Simulation summary

Q: What does evGW0@r2SCAN give for half-Heusler TiPtGe (F$\bar{4}$3m) (-1.5% isotropic strain within the (110) plane)?
A: The calculated band gap is 1.33 eV.

Task: estimate the vdW-DF-cx result for NbVN (P31m).
Answer: calculated band gap 0.00 eV

Q: What does HSE03 give for cubic PtAgCu$_2$ (Fm$\bar{3}$m)?
A: The calculated band gap is 0.00 eV.

Task: estimate the HSE06 result for orthorhombic ordered Cs$_2$MgPbAs$_{1.5}$P$_{0.5}$ (Fmm2).
Answer: calculated band gap 0.00 eV

Q: What does HSE06 give for tetragonal Ba$_3$BeN$_2$O (P4/mmm)?
A: The calculated band gap is 1.40 eV.

Task: estimate the HSE06 result for NbZrTi2N4 (Pmm2) (on the lattice of HfZrTi2N4).
Answer: calculated band gap 0.00 eV

Q: What does vdW-DF2 give for monoclinic BaAg$_2$SiTe$_3$Se (Cm)?
A: The calculated band gap is 0.00 eV.

Q: What does MS1 give for BaCa4Bi2O2 (Pmm2)?
A: The calculated band gap is 0.57 eV.

Task: estimate the HSE06 result for cubic Ag$_3$VSe$_4$ (P$\bar{4}$3m).
Answer: calculated band gap 1.60 eV

Q: What does LAK give for Nb3Mo5 (P4mm)?
A: The calculated band gap is 0.00 eV.

Task: estimate the DD-r2SCANH result for monoclinic TaNO (C2/m).
Answer: calculated band gap 3.66 eV
When TaNO (C2/m) is measured, the optical gap is 2.15 eV (roughly, at an unstated temperature).

Task: estimate the DD-RSH-CAM result for zinc-blende PbTe (F$\bar{4}$3m).
Answer: calculated band gap 1.05 eV
As measured, PbTe (Fm-3m) has a band gap of 0.29 eV (bulk).

Q: What does HSE06 give for trigonal ScIn$_2$N$_3$ (P3m1) (-1% isotropic strain within the (0001) plane)?
A: The calculated band gap is 1.65 eV.

Task: estimate the HSE06 result for monoclinic K$_2$TiF$_4$Cl$_2$ (C2/m).
Answer: calculated band gap 4.93 eV

Task: estimate the PBEsol result for rhombohedral ordered CdS$_{0.2}$Te$_{0.8}$ (R3m) (uniaxial ε_[1$\bar{1}$00] = +1.6%, ε$_⊥$ = 0).
Answer: calculated band gap 0.23 eV

Q: What does HSE12s give for rhombohedral Nb$_2$V$_3$Al (R$\bar{3}$m)?
A: The calculated band gap is 0.00 eV.

Task: estimate the HSE06 result for BaLu2Ag3 (P4/mmm).
Answer: calculated band gap 0.00 eV

Task: estimate the HSE06 result for tetragonal In$_4$N$_3$P (I$\bar{4}$2m).
Answer: calculated band gap 0.29 eV

Task: estimate the optB88-vdW result for cubic MgSnF$_6$ (Fm$\bar{3}$m) (under 4 GPa).
Answer: calculated band gap 4.97 eV

Task: estimate the HSE06+D3(BJ) result for monoclinic In$_3$Ga$_3$SSe$_5$ (Cm) (+0.5% isotropic strain within the (001) plane).
Answer: calculated band gap 1.49 eV

Q: What does HSE06 give for tetragonal Sr$_2$PdH$_4$ (I4/mmm) (at the lattice parameters of Ba$_2$PdH$_4$)?
A: The calculated band gap is 1.22 eV.

Q: What does DD-PBE0 give for Ge3N4 (P31c)?
A: The calculated band gap is 4.17 eV.

Q: What does HSE06 give for TaVN2 (Cmc21)?
A: The calculated band gap is 0.00 eV.

Task: estimate the PBE0-1/3 result for HfSnS4 (P3m1) (+1.5% biaxial strain in the (0001) plane).
Answer: calculated band gap 3.21 eV